formula  symmetry  case  method  volume per atom [Å^3/atom]  observed
A15 IrV3  No. 223  -  LDA  12.9  volume = 13.70 Å³/atom (diffraction)
BaO3Sr2  No. 164  -  GGA-PBEsol  18.1  -
Sc4Zn3AgSn4  Imm2  -  LDA  18.9  -
Cu3NiZr4  No. 123  -  r2SCAN+rVV10  16.8  -
Ba3MoO6  C2/m  +1.5% biaxial strain in the (001) plane  HSE  16.9  -
Ga2SbAs  Cm  -  LDA  25.2  -
BiOSbSr4  No. 107  -  PBEsol+D3  29.7  -
KTe (dipotassium ditelluride)  No. 55  -  GGA-PBEsol  34.1  KTe (P63/mmc): volume = 42.70 Å³/atom (diffraction)
AlPt2Ti  No. 225  -  r²SCAN  15.2  -
Al2In2PAs3  C2/m  +2.4% biaxial strain in the (001) plane  GGA-PBEsol  20.3  -
Au4ScZr3  No. 107  -  r²SCAN  19.9  -
AlCuRu  No. 63  -  r2SCAN+rVV10  13.0  -